Computed values

15R-zinc sulfide in #160, pressure: 12 GPa | DFT-PBEsol | change in cell volume -11.05 %
Co6Ge5SiTi in #183 | DFT-PBE | net magnetization 0.0 Bohr magnetons per atom
AlAsO4 in P3121 | DFT-PBEsol | D_calc 3.304 g/cm³ | mean nearest-neighbour (NN) spacing 1.706 angstrom | cell parameter a 5.050 angstrom | lattice parameter c 11.33 angstrom | mean distance between the arsenic site and the 4 closest atoms 1.697 angstrom; vs experiment: density 3.25 g/cm³ (trigonal, 298 K), a = 5.06 Å
Pb2ZrTiO6 in Pmm2, -1% biaxial strain in the (001) plane | LDA+U | computed band gap 2.3 eV
FeGeNi2 in #123 | DFT-PBEsol (remark: not the ground state) | computed band gap 0.0 eV
SnGe3O8 in C2/m | DFT-PBEsol | atomic volume 10 Å³ per atom
AlB3N2As2 in Pmm2, at 6 GPa | rev-vdW-DF2 | cell parameter a 3.160 angstrom | unit-cell edge length b 5.712 angstrom | lattice parameter c 5.455 angstrom | D_calc 4.001 g/cm³ | mean nearest-neighbour (NN) spacing 1.621 angstrom | minimum distance from B to its nearest neighbors 1.368 angstrom
HfO8Ti2Zr in #25, +3.6% [001] uniaxial strain, lateral dimensions fixed | MACE-MPA-0+D3(BJ) (machine-learned potential) | lowest q = 0 optical phonon frequency ν_opt (minus sign if imaginary) -157.3 cm^-1
BrClN2Zr2 in #25, biaxially strained by +1.6% in the (001) plane, cell otherwise fixed | PBE+D3(BJ) (remark: without LO-TO splitting) | highest phonon wavenumber at q = 0 (without LO–TO splitting) 608 cm^-1
Al4MoNb in #22 | DFT (LDA) | DOS near EF (about ±0.2 eV) 0.836 states/eV per atom
MgO3Zn2 in #156, biaxial ε∥ = -3%, (10-10) plane | HSE06@PBE | computed direct band gap 2.987 eV; vs experiment: MgO3Zn2 (alloy, P63mc): band gap 3.99 eV (film, optical transmission)
ordered Ge0.75Si0.25 in #187, uniaxial strain ε = +3% along [0001] | PET-OMAD-S (machine-learned potential) | E(ε) − E(0) 7.953 meV per atom | uniaxial tensile stress (negative in compression) 3.832 GPa
GaTe4V in #10, uniaxial strain ε = -1% along [001] | PBE+D3(BJ) | atomic volume 26 Å³ per atom
ordered Hf0.5Ti0.5N in #187 | DFT-PBEsol | lowest q = 0 optical phonon frequency ν_opt (minus sign if imaginary) 188.2 cm^-1
AlBP2 in #187 | DFT (LDA) (remark: without LO-TO splitting) | highest phonon wavenumber at q = 0 (without LO–TO splitting) 730 cm^-1
KO6ScSn2 in #38, at the lattice parameters of KScTi2O6 | DFT-r2SCAN | me* 0.31 m_0